DFT results

| Formula | Space group | Case | Theory | Remark | Result | observed |
|---|---|---|---|---|---|---|
| Bi2Rh3Se2 | No. 12 | P incorporated on the Se sublattice (P_Se), 12.5% P-doped | GGA-PBEsol | - | density of states within about 0.4 eV of the Fermi level 0.493 states/eV per atom | - |
| AuCaSb(10-10) surface | No. 186 | 4.0 Å thick film | SG4 | - | electron affinity 3.31 eV | - |
| GaSc3 | No. 221 | neutral C at an interstitial site (C_i), cell size N_atoms = 32 | GAM | - | density of states within about 0.4 eV of the Fermi level 1.179 states/eV per atom | - |
| GeSi3TaW | No. 99 | neutral W antisite on the Ta site (W_Ta), cell size N_atoms = 24 | GGA-PBEsol | - | density of states within about 0.4 eV of the Fermi level 0.241 states/eV per atom | - |
| SnGeBi4Te8 | P2/m | sheet, 1 layer | r2SCAN+rVV10 | - | hole mass (harmonic mean over directions) 0.426 m_e | - |
| Al2S3 | R-3 | Ge substituting for Al (site 2 of 3), 1 in 16 | DD-r2SCANH | - | calculated widest gap near the Fermi level 1.208 eV; net spin moment of the cell 1 μB; largest spin moment on one atom 0.230 μB | undoped Al2S3 (α, P61): band gap 4.1 eV (300 K) |
| Al6Ru | No. 63 | Ag incorporated on the Al sublattice (Ag_Al) (site 3 of 3), 1 out of 24 | r²SCAN | - | substitution energy 0.49 eV | - |
| PdAuIn2 | P4/mmm | (110) surface, 4.7 Å film | BEEF-vdW | doubtful: it includes the strain energy of another functional's geometry | surface energy 0.42 J/m² | - |
| Br2CdI2Pb | No. 12 | - | DFT-LDA | doubtful: it includes the strain energy of another functional's geometry | formation energy -1.00 eV per atom | - |
| FeHO2 | No. 1 | neutral O self-interstitial (O_i), cell size N_atoms = 32 | r2SCAN+rVV10 | - | largest shift of a host atom 0.759 Å | - |
| GaMo3Se3 | No. 176 | Zn incorporated on the Ga sublattice (Zn_Ga), 1 out of 4 | DFT-LDA | doubtful: it includes the strain energy of another functional's geometry | substitution energy 0.55 eV | - |
| SrMnCr2O8 | P-3 | - | r²SCAN | not the ground state | lattice constant a 5.444 Å; lattice constant c 6.856 Å | - |
| cubic tricopper nitride | - | Cr incorporated on the Cu sublattice (Cr_Cu), 8.33% Cr-doped | HSEsol | - | calculated gap between filled and empty levels 0.187 eV; net spin moment of the cell 5 μB | - |
| AlFe2Ge | No. 225 | - | GGA-PBEsol | - | density of states within about 0.4 eV of the Fermi level 0.873 states/eV per atom; largest spin moment on one atom 0.000 μB | - |
| Ag3Al | No. 187 | - | r2SCAN+SOC | - | formation energy -0.04 eV per atom | - |
| Sc2BiSe | R3m | neutral Se vacancy, 28-atom cell, from the pure elements | vdW-DF2 | doubtful: it includes the strain energy of another functional's geometry | formation energy 4.22 eV | - |
| Ba3IrO6 | C2/m | - | HSE | - | net magnetic moment 0.30 μB per atom | - |
| CrP4 (chromium tetraphosphide) | No. 15 | (001) facet, 7.9 Å thick film | GGA-PBEsol | doubtful | mean distance to the nearest neighbour 2.204 Å; distance between the film's outermost nuclei 6.338 Å; shortest distance between two atoms 2.181 Å | - |
| As2HfP2Ti3 | No. 156 | - | PET-MAD-S 1.6 (machine-learned potential) | - | formation energy -1.27 eV per atom | - |
| Pt4Pd5Zn | Pmmm | (110) surface, 4.5 Å film | r²SCAN | - | surface energy 1.58 J/m² | - |
| 4H-gallium monoselenide | - | Bi incorporated on the Se sublattice (Bi_Se) (site 3 of 4), 1 out of 24 | N12 | - | calculated gap between filled and empty levels 0.000 eV | - |
| Ag4BaSb2(100) surface | No. 136 | 8.5 Å thick film | HISS | doubtful: it includes the strain energy of another functional's geometry | surface energy 0.56 J/m² | - |
| double perovskite Ba2O6SbSc | - | Ge incorporated on the Sb sublattice (Ge_Sb), 1 out of 4 | HLE16 | doubtful | net spin moment of the cell 1.001 μB | - |
| Ag3Au2La4 | No. 164 | neutral Au antisite on the La site (Au_La) (7-fold site), relative to the pure elements, supercell of 36 atoms | HSE | doubtful: it includes the strain energy of another functional's geometry | formation energy 0.22 eV | - |
| Ga4IrPd3Y2 | No. 115 | Si incorporated on the Ga sublattice (Si_Ga) (site 2 of 3), 1 out of 12 | r²SCAN | - | lattice constant a 4.203 Å; lattice constant c 10.21 Å; mean distance from the doped site to its 4 nearest neighbours 2.426 Å; change in volume per atom -0.536 % | - |
| Pt3SSe3Te2(010) surface | No. 8 | 7.8 Å thick film | r²SCAN | doubtful: it includes the strain energy of another functional's geometry | surface energy 0.91 J/m² | - |
| HoH2O2Cl | P21/m | - | GGA-PBEsol | - | lattice constant a 6.123 Å; lattice constant b 3.583 Å; lattice constant c 6.517 Å; density 5.670 g/cm³; mean distance to the nearest neighbour 1.441 Å; β of the conventional cell 106.2 ° | a = 6.213, b = 3.622, c = 6.616 Å (single crystal, 140 K, single-crystal X-ray diffraction, on the paper's own axes) |
| CuLaNiSi2 | No. 119 | - | GGA-PBEsol | - | volume 16.2 Å³ per atom | - |
| scheelite-type CaMoO4 | I41/a | Ta substituting for Ca, 1 in 4 | DD-PBE0 | doubtful: the moment doesn't fit the electron count, so bands are partly filled on this k-mesh | calculated widest gap near the Fermi level 2.733 eV; calculated gap between filled and empty levels 0.000 eV; net spin moment of the cell 2 μB; largest spin moment on one atom 0.498 μB | undoped CaMoO4 (I41/a): band gap 4.76 eV (single crystal, optical absorption edge) |
| orthorhombic cadmium metastannate(100) surface | - | 5.6 Å thick film | GGA-PBEsol | - | electron affinity 5.22 eV | - |
| Br6CaLiMgNa | No. 146 | - | HSE | - | hole mass (harmonic mean over directions) 0.991 m_e; energy of mixing from Li2CaMgBr6 and Na2CaMgBr6 in the R3 structure 6.816 meV/atom | - |
| BiMgN4SbZn | No. 7 | - | MACE-MPA-0+D3(BJ) (machine-learned potential) | doubtful: it relaxed to a cell whose proportions differ from the given one's by over 8% | volume 14.8 Å³ per atom | - |